Simulation summary

| Crystal | Symmetry | System | Method | Result | experiment |
|---|---|---|---|---|---|
| CS2 | P42/mnm | at 3 GPa | vdW-DF2 | calculated smallest valence-to-conduction band gap at the same k-point 2.393 eV | - |
| orthorhombic lead metatantalate | Pmma, no. 51 | - | M08-SO | calculated smallest valence-to-conduction band gap at the same k-point 7.287 eV | - |
| monoclinic scandium niobate | C2/c, no. 15 | - | hybrid DFT (HSE06) | calculated smallest valence-to-conduction band gap at the same k-point 5.138 eV; total energy with respect to the P-4m2 structure -119.7 meV atom⁻¹ | ScNbO4 (monoclinic wolframite-type, P2/c): band gap 4.8 eV (powder, UV-vis diffuse reflectance) |
| TlGaF6 | R-3 | - | hybrid DFT (HSE06) | calculated smallest valence-to-conduction band gap at the same k-point 4.959 eV | - |
| beta-bismuth niobate | - | +1% biaxial strain in the (010) plane | DFT-PBEsol | calculated smallest valence-to-conduction band gap at the same k-point 2.713 eV | BiNbO4 (P-1): optical gap 3.36 eV (at an unstated temperature, by diffuse reflectance, on a polycrystal) |
| NaLiZnO2 | P3m1 | - | hybrid DFT (HSE06) | calculated smallest valence-to-conduction band gap at the same k-point 3.378 eV; hole effective mass m_h* harmonically averaged over directions 1.175 m0 | - |
| PbCdSnS3 | P3m1 | - | hybrid DFT (HSE06) | calculated smallest valence-to-conduction band gap at the same k-point 0.855 eV | - |
| Mg2HgZnS4 | Cm | on the lattice of Cd2HgZnS4 | hybrid DFT (HSE06) | calculated smallest valence-to-conduction band gap at the same k-point 2.208 eV | - |
| Ge2SSe | Pmn21 | - | HSE06@PBE | calculated smallest valence-to-conduction band gap at the same k-point 1.599 eV | Ge2SSe (alloy, Pnma): smallest direct gap 1.38 eV (polarised absorption and photoreflectance) |
| hexagonal CsScTe2 | P63/mmc, no. 194 | - | hybrid DFT (HSE06) | calculated smallest valence-to-conduction band gap at the same k-point 2.234 eV; hole effective mass m_h* harmonically averaged over directions 0.367 m0 | - |
| tetragonal AgCuHfHgS4 | I-4, no. 82 | - | DFT (r2SCAN) | calculated smallest valence-to-conduction band gap at the same k-point 0.976 eV | - |
| tetragonal AlLuSe4Zn | I-4, no. 82 | - | DSH | calculated smallest valence-to-conduction band gap at the same k-point 4.099 eV | - |